Task: estimate the PBEsol+SOC result for MnGaAl2 (100) [I4/mmm, tetragonal] (slab thickness = 3.7 Å).
Answer: net spin moment 0.30 Bohr magnetons per atom

Task: estimate the DD-RSH-CAM result for Zr_Hf in HfTiSi2O8 [Pm, monoclinic] (1 out of 4).
Answer: calculated largest spacing between adjacent energy levels near the Fermi level 5.047 eV and calculated E_gap (HOMO-LUMO) 5.047 eV

Task: estimate the r2SCAN result for SrO [P63/mmc, hexagonal].
Answer: atomic volume 20.3 A^3/atom
In experiments on SrO (Fm-3m), the volume is 14.99 Å³/atom (diffraction).

Q: What does LDA give for In_Sn in CuSnBi [F-43m, cubic] (1 out of 8) (remark: doubtful: it includes the strain energy of another functional's geometry)?
A: The energy of substitution is -0.27 eV.

Q: What does r2SCAN give for neutral Hf_Ni (site 3 of 3) in YHf2Ni9 [C2/m, monoclinic] (36-atom simulation cell)?
A: The average nearest-neighbor outward relaxation at the defect site is 0.065 angstrom and the largest displacement of a host atom is 0.177 angstrom.

Q: What does PBEsol give for neutral V_Co (next to 6 Al and 6 Co) in Co2AgAl2 [R3m, rhombohedral] (35-atom simulation cell)?
A: The density of states within about 0.4 eV of the Fermi energy is 0.761 states/eV per atom, the electron spin polarization in an energy window around EF is -32.73 %, the M_tot per cell is 10.56 μ_B and the maximum site-projected spin moment is 1.197 μ_B.

Q: What does BLYP give for CdSn3Se4 (110) [P4/mmm, tetragonal] (slab thickness = 8.8 Å)?
A: The density of states within about 0.2 eV of the Fermi energy is 0.043 states/eV per atom.

Task: estimate the r2SCAN result for NaInGe [F-43m, cubic].
Answer: a 6.601 angstrom